DFT results

Experiment gives unstrained Zn4RbAs3 (P4/mmm) a volume of 22.52 Å³/atom (200 K, diffraction). Zn4RbAs3 in P4/mmm, tetragonal (-0.8% uniaxial strain along [110]) was studied in CHGNet 0.3.0+D3(BJ) (machine-learned potential), where its volume equals 21.5 Å³/atom. Experiment gives BaH2 (Pnma) a volume of 18.54 Å³/atom (diffraction). BaH2 in Pnma, orthorhombic was studied in DFT-PBE, where its volume equals 18.5 Å³/atom. Within MACE-MPA-0 (machine-learned potential), TaSbO5 in I4mm, tetragonal is found to have a volume of 19.0 Å³/atom. TiNb2O6 in P-3m1, trigonal was studied in DFT-PBEsol, where its volume equals 9.8 Å³/atom. Within DFT-PBE, SnCd2Se2Te in P3m1, trigonal (at 1.5 GPa) is found to have a volume of 25.7 Å³/atom. Measurements on unstrained AlTaO4 (Pbcn) find a volume of 10.06 Å³/atom (diffraction). AlTaO4 in Pbcn (+1% biaxial strain in the (010) plane) was studied in DFT-PBEsol, where its volume equals 10.2 Å³/atom. Within rigid-ion Morse (force field), Zn2Sc2O5 in P63/mmc is found to have a volume of 12.4 Å³/atom. Within PET-OMAD-S (machine-learned potential), ordered W0.5Mo0.5N in Imm2, orthorhombic (-1.6% biaxial strain in the (010) plane) is found to have a volume of 9.7 Å³/atom. Within CHGNet 0.3.0 (machine-learned potential), ordered In0.5Ga0.5N in Pmn2_1, orthorhombic is found to have a volume of 13.7 Å³/atom. When Mo (Im-3m) at ambient pressure is measured, the volume is 15.59 Å³/atom (diffraction). bcc Mo (at 6 GPa) was studied in DFT-PBE, where its volume equals 15.5 Å³/atom. FePO3 in R3m was studied in DFT-PBEsol, where its volume equals 12.5 Å³/atom. ordered CuIn0.5Al0.5O2 in P-3m1, trigonal (-0.5% uniaxial strain along [0001]) was studied in DFT-PBE, where its volume equals 12.2 Å³/atom. Within DFT-PBE, ordered Zr0.5Hf0.5O2 in P-4m2, tetragonal is found to have a volume of 11.4 Å³/atom. Within CHGNet 0.3.0 (machine-learned potential), Zr3CN2 in Immm, orthorhombic (+2% uniaxial strain along [001]) is found to have a volume of 12.6 Å³/atom. Within rigid-ion Morse (force field), ZrSi2O6 in C222, orthorhombic (+1% uniaxial strain along [100]) is found to have a volume of 17.8 Å³/atom. Within PBE+D3(BJ), AgLiS in Cmcm (+2% biaxial strain in the (010) plane) is found to have a volume of 18.0 Å³/atom. ordered In0.25Sc0.5Al0.25N in P-4m2, tetragonal (+1.5% biaxial strain in the (001) plane) was studied in DFT (LDA), where its volume equals 13.2 Å³/atom. GaIn2K in F-43m, cubic was studied in DFT (r2SCAN), where its volume equals 26.2 Å³/atom. Within CHGNet 0.3.0+D3(BJ) (machine-learned potential), AlBN2 in Pmc21 (+3% uniaxial strain along [100]) is found to have a volume of 8.1 Å³/atom. Within PET-OMat-S (machine-learned potential), Co5Mo3 in R32 is found to have a volume of 12.5 Å³/atom. Within SCAN, SnBaS3 in Imma, orthorhombic is found to have a volume of 25.4 Å³/atom. Cu2ZnTiS4 in I-4 was studied in DFT-PBEsol, where its volume equals 18.4 Å³/atom. μ-phase Fe6Ta7 (+0.8% biaxial strain in the (0001) plane) was studied in CHGNet 0.3.0 (machine-learned potential), where its volume equals 14.7 Å³/atom. Ga2Te5 in I4/m, tetragonal was studied in DFT-PBEsol, where its volume equals 30.1 Å³/atom. Within SevenNet-l3i5 (machine-learned potential), Cd2OFCl in Cmme, orthorhombic is found to have a volume of 24.1 Å³/atom. SnPb2SeTe2 in Cm, monoclinic was studied in DFT (r2SCAN), where its volume equals 32.6 Å³/atom. Hf2ZrTiO8 in C222 was studied in PET-OMAD-S (machine-learned potential), where its volume equals 13.3 Å³/atom. In2CuAuO4 in C2/m, monoclinic (-0.8% uniaxial strain along [100]) was studied in DFT-PBEsol, where its volume equals 14.1 Å³/atom. AlCoCu2 in P-3m1, trigonal (-0.75% uniaxial strain along [0001]) was studied in DFT-PBE, where its volume equals 12.5 Å³/atom. Within DFT-PBE, AgAuNi2 in C2/m, monoclinic (spins alternating (001) planes) is found to have a volume of 14.5 Å³/atom. Experiment gives Cr (Im-3m) a volume of 11.99 Å³/atom (diffraction). Cr in Im-3m was studied in DFT-PBEsol, where its volume equals 11.2 Å³/atom. Within SevenNet-0 (machine-learned potential), ordered Sc0.5Al0.5N in Fd-3m, cubic is found to have a volume of 10.0 Å³/atom.